Simulation summary

| compound | symmetry | method | theoretical maximum gap around the Fermi energy [eV] | theoretical E_gap (HOMO-LUMO) [eV] | expt. |
|---|---|---|---|---|---|
| Sr₂InSbO₆ | C2/m | DSH | 4.892 | 4.892 | Sr2InSbO6 (P21/c): band gap = 4.2 eV (powder, diffuse reflectance) |